{"compound": "CdS", "space_group": "P63/mmc, No. 194", "method": "r2SCAN meta-GGA", "E − E_WZ [meV per atom]": 132.4}
{"compound": "RuCoNi2Si8", "space_group": "P2/m", "method": "PET-OMat-S (machine-learned potential)", "cell volume per atom [A^3/atom]": 13.7}
{"compound": "Na6ZnSn2", "space_group": "C2/m", "method": "DFT (PBEsol)", "cell volume per atom [A^3/atom]": 27.5, "lab value": "volume 28.26 Å³/atom (293 K, diffraction)"}
{"compound": "TaSbS5", "space_group": "Pm, No. 6", "method": "DFT (PBEsol)", "remark": "doubtful: it relaxed to a cell whose proportions differ from the given one's by over 8%", "cell volume per atom [A^3/atom]": 30.0}
{"compound": "Ga2AlAs3", "space_group": "P3m1, No. 156", "system": "-2.4% biaxial strain in (10-10), no Poisson relaxation", "method": "GFN1-xTB (tight binding)", "strain energy [meV per atom]": 12.69, "direction-averaged in-plane stress σ_ip (positive for tension) [GPa]": -3.878}
{"compound": "W2MoO9", "space_group": "P-3m1, No. 164", "system": "+2.4% biaxial strain in (11-20), no Poisson relaxation", "method": "PET-OMat-S (machine-learned potential)", "strain energy [meV per atom]": 24.09, "direction-averaged in-plane stress σ_ip (positive for tension) [GPa]": 10.66}
{"compound": "cubic PbHfO3", "space_group": "Pm-3m, No. 221", "method": "DFT (PBEsol)", "mass per unit volume [g cm⁻³]": 10.39, "mean nearest-neighbor separation [Å]": 2.224, "cell parameter a [Å]": 4.107, "mean distance d_avg of the 6 nearest atoms from the Hf site [Å]": 2.054}
{"compound": "Al7P6As", "space_group": "Cm", "method": "GFN1-xTB (tight binding)", "remark": "without LO-TO splitting", "maximum zone-center phonon frequency (no LO-TO splitting) [cm^-1]": 403}
{"compound": "Ga4Al2SbPAs4", "space_group": "C2, No. 5", "system": "(001) biaxial strain, ε = +2%", "method": "DFT (PBEsol)", "calculated min. direct gap [eV]": 0.385}
{"compound": "GeZr2O6", "space_group": "C2", "method": "DFT (PBEsol)", "remark": "doubtful", "directionally averaged hole effective mass (harmonic mean) [mₑ]": 3.572}
{"compound": "Pb2In2Se5", "space_group": "P-3m1, No. 164", "system": "constrained to the Pb2Bi2Se5 lattice", "method": "DFT-LDA", "remark": "without LO-TO splitting", "maximum zone-center phonon frequency (no LO-TO splitting) [cm^-1]": 178}
{"compound": "CdHgZn2S4", "space_group": "P1, No. 1", "system": "ordered P1 structure with 54% unlike-atom pairs", "method": "DFT (PBEsol)", "mass per unit volume [g cm⁻³]": 5.403, "mean nearest-neighbor separation [Å]": 2.372, "cell parameter a [Å]": 6.843, "b-axis lattice constant [Å]": 7.912, "unit-cell edge length c [Å]": 7.915}
{"compound": "In2F", "space_group": "P-3m1", "method": "DFT (PBEsol)", "cell volume per atom [A^3/atom]": 20.3}
{"compound": "Y2ScTaO7", "space_group": "Cmmm, No. 65", "method": "DFT (PBE)", "average electron effective mass [mₑ]": 0.81}
{"compound": "Ni8SiGe7", "space_group": "Pm, No. 6", "system": "(001) biaxial strain, ε = +1.6%", "method": "SevenNet-0 (machine-learned potential)", "strain energy [meV per atom]": 2.507, "direction-averaged in-plane stress σ_ip (positive for tension) [GPa]": 1.913}
{"compound": "double perovskite Sr2AlTaO6", "method": "DFT (PBE)", "calculated E_g [eV]": 3.60}